Rb2ZrCl6 (R-3), +3.6% biaxial strain in the (11-20) plane; rVV10 (remark: doubtful: the cell's symmetry or starting geometry may have kept it from a lower structure); computed E<sub>gap</sub>: 3.36 eV
Zn<sub>2</sub>SiGeSe<sub>6</sub> (R3, No. 146), -1.5% uniaxial strain along [0001]; HSE06+D3(BJ); computed E<sub>gap</sub>: 1.00 eV
NbPtS<sub>2</sub>Se<sub>2</sub> (P-3m1, No. 164); r²SCAN+D3(BJ); computed E<sub>gap</sub>: 0.00 eV
cubic Laves phase TiCo<sub>2</sub>, +2% biaxial strain in the (110) plane; DFT (PBEsol); computed E<sub>gap</sub>: 0.00 eV
D022 VPt3 (I4/mmm), +1.5% uniaxial strain along [110]; HSEsol; computed E<sub>gap</sub>: 0.00 eV
Hf<sub>2</sub>ZrSe<sub>3</sub>Te<sub>3</sub> (P31m, No. 157); rVV10; computed E<sub>gap</sub>: 0.00 eV
WNbSi<sub>2</sub> (P4mm, No. 99); DFT (r2SCAN); computed E<sub>gap</sub>: 0.00 eV
CuP<sub>2</sub> (P2<sub>1</sub>/c, No. 14); hybrid DFT (HSE06); computed E<sub>gap</sub>: 1.55 eV; vs lab value: band gap = 1.51 eV (optical absorption edge at room temperature)